InTe (indium monotelluride) [Fm-3m], (001) surface, 12.6 Å thick layer; DFT (PBE); computed E$_{gap}$ 0.00 eV [measured: bulk InTe (tetragonal TlSe-type, I4/mcm): band gap 0.4 eV (77 K, scanning tunnelling spectroscopy)]
C15 TiCo2 [Fd-3m]; DFT (r2SCAN); electronic DOS in a window of about ±0.4 eV centered on the Fermi energy 1.321 states/eV per atom
(110)-oriented zinc blende gallium nitride surface, 9.5 Å thick layer; DFT-LDA; E$_{vac}$ − E$_{CBM}$ 4.38 eV [measured: GaN (P63mc): electron affinity 4.1 eV (n-type)]
Al$_{3}$Nb$_{3}$N$_{8}$ [Pm]; DFT (PBE); harmonic average of the effective mass of holes over crystal directions 1.514 m₀
monoclinic NbTe2 [C2/m], (010) surface, 7.2 Å film; PET-OMAD-S (machine-learned potential); surface energy 0.72 J/m2
(11-20)-oriented HfZr surface [P-6m2], 7.9 Å thick layer; DFT (PBEsol); surface energy 1.94 J/m2
CoPdTe$_{4}$ [P2/m], neutral Pd vacancy, 24-site supercell; DFT-LDA; electronic DOS in a window of about ±0.4 eV centered on the Fermi energy 0.524 states/eV per atom
beta-GaS [P63/mmc], sheet, 4 layers; DFT-LDA; IP 5.95 eV [measured: GaS (P63/mmc): ionisation energy 6.5 eV]
Li3Mg2 [P-1], neutral Li vacancy (next to 10 Li and 4 Mg), 35-atom cell, Li-rich; DFT (PBE); defect formation energy 0.69 eV
NbMoN$_{2}$ [P-6m2], Ti at the Mo position, substituted fraction x = 1/9; DFT (r2SCAN); unit-cell edge length a 2.935 angstrom; c 5.521 angstrom; ⟨d⟩ from the doped site to its 6 NNs 2.164 angstrom; relative change in mean atomic volume -0.456 %
(11-20)-oriented PdNiAl$_{3}$ surface [P3m1], 8.1 Å thick layer; DFT-LDA; mean NN distance 2.426 angstrom; z$_{max}$ − z$_{min}$ of the slab's atomic positions 6.178 angstrom; minimum interatomic distance 2.343 angstrom
SnGeSSe$_{3}$ [Cm]; PET-OMAD-S+D3(BJ) (machine-learned potential); average volume per atom 21.2 Å3/atom